Simulation summary

Ir1 Pt1 Si2 in P2₁/m, no. 11 (+0.5% (010) biaxial strain) was studied in GGA-PBEsol, where its volume equals 14.6 Å³/atom.
Mo1 Ta1 W12 in P1̄, no. 2 was studied in EAM (force field), where its volume equals 16.0 Å³/atom.
LuNi2B2C in I4/mmm was studied in RPBE, where its volume equals 10.9 Å³/atom.
zinc-blende InAs in F-43m (+2% biaxial strain in the (001) plane) was studied in PET-OMat-S (machine-learned potential), where its volume equals 30.2 Å³/atom. Experiment gives unstrained InAs (F-43m) a volume of 27.79 Å³/atom (diffraction).
Within GGA-PBEsol, Hf2V3N5 in R-3m is found to have a volume of 9.6 Å³/atom.
Within PET-OMat-S (machine-learned potential), Co3 Ni1 Si4 in R3, no. 146 is found to have a volume of 11.0 Å³/atom.
Within PBE+D3(BJ), Mo2 S3 Te1 in P6̄m2, no. 187 (+2% (0001) biaxial strain) is found to have a volume of 19.4 Å³/atom.
Within GGA-PBE, PdNi2ZnSb4 in P2/m is found to have a volume of 19.8 Å³/atom.
Na1 Tl1 in Fd3̄m, no. 227 was studied in DFT-LDA, where its volume equals 24.5 Å³/atom. In experiments on it, the volume is 25.97 Å³/atom (diffraction).
Cu2ZnPbS4 in I-4 was studied in GGA-PBE, where its volume equals 21.3 Å³/atom.
La4 O3 Te3 in P2/m, no. 10 was studied in GGA-PBEsol, where its volume equals 24.9 Å³/atom.
Sc2InGaN4 in Pmm2 (+0.5% biaxial strain in the (001) plane) was studied in GGA-PBE, where its volume equals 11.6 Å³/atom.